DFT results

SnAuAgLi [F-43m, #216] | PBEsol (remark: doubtful) | average electron speed at the Fermi level 11.51 10⁵ m/s
NiPdCoCr3 [P4mm, #99] | PBE (remark: doubtful) | volumetric mass density 8.329 g/cc | mean NN distance 2.494 Å | a 3.068 Å | unit cell dimension c 8.049 Å | mean distance between the Cr site and its first-shell neighbors 2.539 Å
InB4N5 [R3m] | PET-MAD-S 1.6 (machine-learned potential) | V/N 7.5 Å³ per atom
Nb2O5 [P21/m], +1.2% uniaxial strain along [100] | PBE+D3(BJ) (remark: doubtful) | reciprocal of the direction-averaged inverse hole effective mass 2.811 m_e
ZnMgCaN2 [P2/c, #13] | PBE (remark: without LO-TO splitting) | highest optical phonon frequency at Γ 547 cm^-1
anti-Ruddlesden-Popper Ca4Sb2O, ε_biax = -0.8% in the (001) plane | GLLB-SC | reciprocal of the direction-averaged inverse hole effective mass 0.317 m_e
carobbiite (potassium fluoride), under uniaxial strain of +1.5% in the [111] direction | PBEsol | E_strained − E_unstrained 0.343 meV atom⁻¹ | uniaxial stress σ (positive in tension) 0.553 GPa
GeSi3C3Sn [Cm, #8] | PBE+D3(BJ) | average DOS within approximately ±0.2 eV of the Fermi level 0.100 states/eV per atom
NiIrMn6 [P4/mmm, #123] | PBE (remark: doubtful: it includes the strain energy of another functional's geometry) | formation energy from the elements 0.01 eV per atom
indium monosulfide [P63mc, #186] | rSCAN (remark: doubtful: it includes the strain energy of another functional's geometry) | relative energy E_rel (reference: I4/mcm structure) 173.5 meV atom⁻¹
magnesium germanium nitride [R3m, #160], ε_biax = -1.6% in the (0001) plane | PBE0@PBE | calculated E_g (direct) 2.343 eV; vs measured: MgGeN2 (Pna21): band gap 4.28 eV (film, optical transmittance)
ordered In0.5Ga0.5P0.5As0.5 [Pmm2, #25], under uniaxial strain of -1.2% in the [010] direction | SevenNet-l3i5+D3(BJ) (machine-learned potential) | lowest Γ-point phonon frequency excluding acoustic modes (imaginary reported as negative) 76.88 cm^-1
KLaSn2O6 [Amm2], -2% biaxial strain in the (010) plane | PBE | a 8.101 Å | b-axis length 5.879 Å | unit cell dimension c 5.679 Å | volumetric mass density 6.279 g/cc | mean NN distance 2.183 Å | distance from potassium to the closest atom in its first coordination shell 2.839 Å
Sc2GaAlO6 [Cm] | LDA | calculated band gap 2.84 eV
HgTe [F-43m] | PET-MAD-S 1.6 (machine-learned potential) | bulk elastic modulus 38 GPa; vs measured: bulk modulus 47.59 GPa
Rh6ScC2S2 [Pm, #6], +3% (100) biaxial strain, out-of-plane dimension fixed | TPSS | average DOS within approximately ±0.4 eV of the Fermi level 0.594 states/eV per atom
MoSTe, 2D sheet | PBE | a 3.365 Å | mean NN distance 2.532 Å | z_max − z_min of the atomic positions 3.377 Å | distance from molybdenum to the closest atom in its first coordination shell 2.438 Å | longest Mo bond length in the first coordination shell 2.721 Å
NbTiS3Se [P3m1, #156] | LDA | calculated band gap 0.00 eV
SnSiO4 [Cmmm] | CHGNet 0.3.0 (machine-learned potential) (remark: without LO-TO splitting) | highest optical phonon frequency at Γ 794 cm^-1
Au3Bi2PS6 [P-3m1] | PBEsol | V/N 19.7 Å³ per atom
ScGa3O6 [R-3, #148], R-3-ordered, unlike-pair fraction 29% | r2SCAN+D3(BJ) | energy relative to the R3 ordering -1.886 meV atom⁻¹
VHfO4 [Pc, #7], ε_biax = -1.5% in the (010) plane | PBEsol | V/N 10.3 Å³ per atom
La2Hf2O5Se2 [I4/mmm], at 4 GPa | r2SCAN+rVV10 | reciprocal of the direction-averaged inverse hole effective mass 0.548 m_e
L12 Pt3Y | r2SCAN+rVV10 | formation energy from the elements -1.07 eV per atom; vs measured: formation enthalpy -347.6 kJ/mol (direct synthesis calorimetry)